DFT results

r2SCAN+D3(BJ) predicts that C2H6Hg2O6Te2 [#15] (pressure: 6 GPa) has a volume of 10.2 Å³/atom.

WC predicts that Au6In2Bi [C2/m] (remark: doubtful: it relaxed to a cell whose proportions differ from the given one's by over 8%) has a volume of 19.9 Å³/atom.

PET-OMat-S (machine-learned potential) predicts that ZrNi5 [#12] has a volume of 12.3 Å³/atom.

CHGNet 0.3.0 (machine-learned potential) predicts that Lu2IrCo [#123] (pressure: 2.5 GPa) has a volume of 17.8 Å³/atom.

DFT-r2SCAN predicts that Ba2Mn3O5 [#71] has a volume of 14.7 Å³/atom.

DFT-HSE06 gives Hg2MgSTe2 [#119] (-0.5% (110) biaxial strain) a volume of 31.4 Å³/atom.

DFT-PBEsol predicts that Y2Ru2O7 [Fd-3m] (-1.5% uniaxial strain along [001]) (remark: doubtful) has a volume of 11.5 Å³/atom.

Experiment gives unstrained GaN (P63mc) a volume of 11.52 Å³/atom (diffraction). GFN1-xTB (tight binding) predicts that zinc-blende GaN [F-43m] (+1.6% uniaxial strain along [110]) has a volume of 13.0 Å³/atom.